HSE06 run on F4 S3 Sb2 Si1 in C2, No. 5 finished: theoretical direct gap E_g^dir = 3.17 eV
r2SCAN run on thallium mercury sulfide (Tl2HgS2) in P21/c, No. 14 finished: crystallographic density D_x = 7.51 g/cm3, formation energy ΔE_cp relative to the most competing phases = 13 meV/atom, E_coh per atom = 2.46 eV per atom
r2SCAN run on barium holmium nickel oxide (BaHoNi2O5) in P4/mmm, No. 123 finished: formation energy per atom = -2.34 eV per atom
r²SCAN+rVV10 run on Ge1 K2 Se4 Zn1 in I-4, No. 82 finished: formation energy per atom = -0.95 eV per atom
r2SCAN run on Ca3 N1 Sb1 in Pm-3m, No. 221 finished: crystallographic density D_x = 3.74 g/cm3, E_coh per atom = 4.02 eV per atom
r2SCAN run on Th-Rh-Al compound ThRhAl in P-62m, No. 189 finished: theoretical energy gap = 0.00 eV
r²SCAN+rVV10 run on Br2 Cs1 I1 in R-3m, No. 166 finished: crystallographic density D_x = 4.54 g/cm3, formation energy ΔE_cp relative to the most competing phases = -45 meV/atom, E_coh per atom = 2.43 eV per atom; vs observed: Br2 Cs1 I1 (Pnma): density 4.25 g/cm³ (298 K)
PBEsol run on barium iridium germanide (Ba3Ir4Ge4) in I-43m, No. 217 finished: intrinsic resistivity at 300 K = 68.5 μΩ cm
r²SCAN+rVV10 run on cubic K2Sn2O3 finished: m*_DOS,e = 2.46 m_0, effective electron mass m_n* in the direction of lowest mass = 0.91 m_0, electron effective mass in the heaviest direction = 0.91 m_0, energy separation to the next conduction band at the CBM = 0.22 eV, density of states effective mass of holes m_dh = 0.24 m_0, smallest principal effective mass of holes = 0.25 m_0
r2SCAN run on copper scandium chloride (Cu3ScCl6) in R-3, No. 148 finished: net magnetization = 0.00 μB/atom
r2SCAN run on Ca-Ag-Bi compound CaAgBi in P-62m, No. 189 finished: V/N = 26.4 Å³ per atom
r²SCAN, of the electrons alone, at long wavelengths run on Be(N3)Cl in P-6 finished: birefringence = 0.076, refractive index (RI) = 1.602
r2SCAN run on barium tin fluoride (BaSnF6) in R-3, No. 148 finished: theoretical energy gap = 6.38 eV
HSE06, on the structure from r²SCAN+rVV10 run on normal spinel Li2ZnCl4 finished: high-frequency dielectric constant (HSE06) = 2.96
rev-vdW-DF2 run on S2 Sb1 Tl1 in Pm, No. 6 finished: V/N = 27.2 Å³ per atom; vs observed: S2 Sb1 Tl1 (P-1): volume 26.66 Å³/atom (diffraction)
PBEsol run on barium bismuth antimonide (Ba2BiSb2) in Immm, No. 71 finished: intrinsic resistivity at 300 K = 125.9 μΩ cm
r2SCAN run on W3NiP4 in R3m finished: crystallographic density D_x = 10.84 g/cm3, formation energy ΔE_cp relative to the most competing phases = 141 meV/atom, E_coh per atom = 5.59 eV per atom, D(E_F) = 0.29 per eV per atom
HSE06 run on CdI2-type GeI2 in P-3m1, No. 164 finished: theoretical energy gap = 2.58 eV; vs observed: band gap 2.59 eV (optical measurement)
HSE06 run on rubidium sodium titanium oxide (Rb3Na5Ti4O12) in Cm, No. 8 finished: theoretical energy gap = 5.35 eV
PBEsol run on tantalum rhodium boride (TaRh2B2) in P31, No. 144 finished: crystallographic density D_x = 12.22 g/cm3, D(E_F) = 0.41 per eV per atom
r2SCAN run on palladium arsenide (PdAs2) in Pa-3, No. 205 finished: solar absorptance of a flat surface = 42 %, LSPR quality factor −ε′/ε″ (λ = 532 nm) = 0.00, R(532 nm) = 59 %, daylight transmittance at a film thickness of 10 nm = 13 %, difference in reflectivity between polarization directions at a wavelength of 532 nm = 0 points
r²SCAN+rVV10 run on barium manganese antimonide (BaMn2Sb2) in P-3m1, No. 164 finished: V/N = 29.8 Å³ per atom
r²SCAN+rVV10 run on Gd2 I4 S2 Sn1 in C2/m, No. 12 finished: theoretical direct gap E_g^dir = 2.32 eV
r2SCAN run on titanium tantalum nitride (TiTaN3) in R3c, No. 161 finished: V/N = 11.0 Å³ per atom